When ZrTiN2 (R-3m) is calculated with DFT (LDA) (remark: doubtful: it includes the strain energy of another functional's geometry), the E_f is -2.1 eV per atom.
When Ta2Nb4Mn6Ni (R-3m) is calculated with DFT (PBE), the cell volume per atom is 14 Å³ per atom.
We ran DFT (PBEsol) on CsTlH2 (R-3m) and found that its ρ is 6.602 g cm⁻³, its average nearest-neighbor distance is 2.696 Å, its unit-cell parameter a is 4.117 Å, its c is 17.44 Å and its mean bond length between the Tl site and its 6 nearest neighbours is 2.578 Å.
When BaPd2Sb2 (P4/mmm) (biaxially strained by +2% in the (001) plane) is calculated with CHGNet 0.3.0 (machine-learned potential) (remark: without LO-TO splitting), the highest optical phonon frequency at Γ is 164 1/cm.
We ran DFT (PBEsol) on AsGa3N4 (P3m1) and found that its cell volume per atom is 12 Å³ per atom.
We ran DFT (PBEsol) on a 2D slab of HfReS2Se2 (with the lattice vectors of MoReS2Se2) and found that its average nearest-neighbor distance is 2.436 Å, its thickness between the outermost atoms is 3.480 Å and its mean bond length between the Hf site and its 6 nearest neighbours is 2.537 Å.
We ran DFT (PBE) on Cu2Al3 (P-3m1) (biaxially strained by -1.6% in the (0001) plane) (remark: without LO-TO splitting) and found that its highest optical phonon frequency at Γ is 339 1/cm.
We ran PET-OMAD-S (machine-learned potential) on Al3GaO6 (R3) and found that its cell volume per atom is 9 Å³ per atom.
We ran MACE-MPA-0 (machine-learned potential) on MgGe2O4 (Imma) (remark: without LO-TO splitting) and found that its highest optical phonon frequency at Γ is 627 1/cm.
We ran DFT (r2SCAN) on ordered Sn0.5Si0.5O2 (Cmmm) (+1.6% strain applied along the [100] axis) and found that its strain energy Es is 3.176 meV per atom and its σ_uniaxial (tensile > 0) is 6.744 GPa.
When ordered InP0.25As0.25Sb0.5 (Cm) is calculated with MACE-MPA-0 (machine-learned potential), the Debye temperature derived from elastic moduli is 196.2 K.
We ran DFT (PBE) on ZrTa5C6 (P-3m1) (-3% (0001) biaxial strain, out-of-plane dimension fixed) and found that its average nearest-neighbor distance is 2.202 Å, its shortest Ta nearest-neighbour distance is 2.185 Å and its longest Ta bond length in the first coordination shell is 2.208 Å.
We ran MACE-MPA-0 (machine-learned potential) on AgBSi (P63/mmc) (remark: doubtful: it relaxed to a cell whose proportions differ from the given one's by over 8%; without LO-TO splitting) and found that its highest optical phonon frequency at Γ is 700 1/cm.
We ran DFT (PBEsol) on ordered Hf0.5Zr0.5O2 (Pmmn) (biaxially strained by -1% in the (001) plane) and found that its longest Zr bond length in the first coordination shell is 2.063 Å and its strain perpendicular to the (001) plane is 0.451 %.
We ran DFT (LDA) on ordered Si0.3125Ge0.6875 (P3m1) and found that its E_f is 0.0 eV per atom.
We ran rigid-ion Morse (force field) on Mg2ZnO3 (I4/mmm) and found that its cell volume per atom is 9 Å³ per atom.
When Ge8SSe7 (Pm) is calculated with GLLB-SC, the conduction-band effective mass is 0.26 m_e.
When 18H-silicon carbide (biaxially strained by -1% in the (11-20) plane) is calculated with GFN1-xTB (tight binding), the calculated lowest direct bandgap is 3.045 eV. In experiments on unstrained SiC (cubic, F-43m), the smallest direct gap is 6.0 eV (300 K).
We ran DFT (PBE) on vanadium dioxide (VO2) (I41/amd) and found that its cell volume per atom is 11 Å³ per atom. In experiments on VO2 (P21/c), the volume is 9.84 Å³/atom (diffraction).
When K2Na4Ni2O5 (P42/mnm) is calculated with PBE+U, the highest spin magnetic moment among all atomic sites is 1.580 μB.
When Ca2AsCl (P3m1) is calculated with DFT (LDA), the cell volume per atom is 28 Å³ per atom.
We ran r2SCAN+D3(BJ) on HfZr2S3Se3 (P3m1) (-4.5% strain applied along the [11-20] axis) and found that its cell volume per atom is 23 Å³ per atom.
We ran rVV10 on α-tin monoselenide (remark: doubtful: the k-points may have missed a band edge, or a crossing of bands) and found that its calculated lowest direct bandgap is 0.853 eV. Experiment gives it a smallest direct gap of 1.05 eV (orthorhombic layered Pmcn, 300 K, polarised white-light reflection/transmission).
We ran PET-MAD-S 1.6 (machine-learned potential) on ordered Ge0.5Si0.5O2 (Cmmm) and found that its B0 is 267 GPa.
We ran DFT (r2SCAN) on LaHg2 (P6/mmm) (biaxially strained by -1% in the (0001) plane) (remark: without LO-TO splitting) and found that its highest optical phonon frequency at Γ is 124 1/cm.
When ordered AgCl0.25I0.75 (P3m1) (+2% strain applied along the [11-20] axis) is calculated with DFT (LDA), the calculated bandgap energy is 0.9 eV.
We ran DFT (PBE) on MoRuN (I-4m2) and found that its cell volume per atom is 12 Å³ per atom.
When ordered MoS1.5Se0.5 (Pmc21) is calculated with r2SCAN+rVV10 (remark: doubtful: it includes the strain energy of another functional's geometry), the E_f is -1.0 eV per atom.
We ran DFT (PBEsol) on Ag4InBi (P-6m2) and found that its calculated bandgap energy is 0.0 eV.
We ran DFT (PBE) on ordered Hf1.5Zr1.5N2O3 (Cm) (under +1.5% shear between [001] and [100]) (remark: doubtful) and found that its directional harmonic mean hole mass ⟨1/mh*⟩⁻¹ is 1.492 m_e.
We ran PBE+U on LiNi6O6F (I4/mmm) and found that its unit-cell parameter a is 2.964 Å and its c is 29.53 Å.
We ran PBE+U on Cu6Ti2CrF18 (P-3m1) and found that its unit-cell parameter a is 9.304 Å and its c is 4.756 Å.